DFT results

crystal, space group, case, observed, method, remark, result
Fe2Sb3, R-3c, -, -, r2SCAN+rVV10, doubtful, formation energy 0.1 eV/atom
Zn4Au5Ge, P4/mmm, -, -, PBEsol, -, volume 16 Å³/atom
C18H12N4, P-1, -, "volume = 11.19 Å³/atom (295 K, diffraction)", r2SCAN+D3(BJ)-ATM, -, volume 11 Å³/atom
ordered Sn0.6Ge0.4, Cm, applied [100]–[010] shear of +2.4%, -, r2SCAN, -, density of states within about 0.2 eV of the Fermi level 0.397 states/eV per atom; energy relative to the unstrained cell 1.638 meV/atom; shear stress 0.794 GPa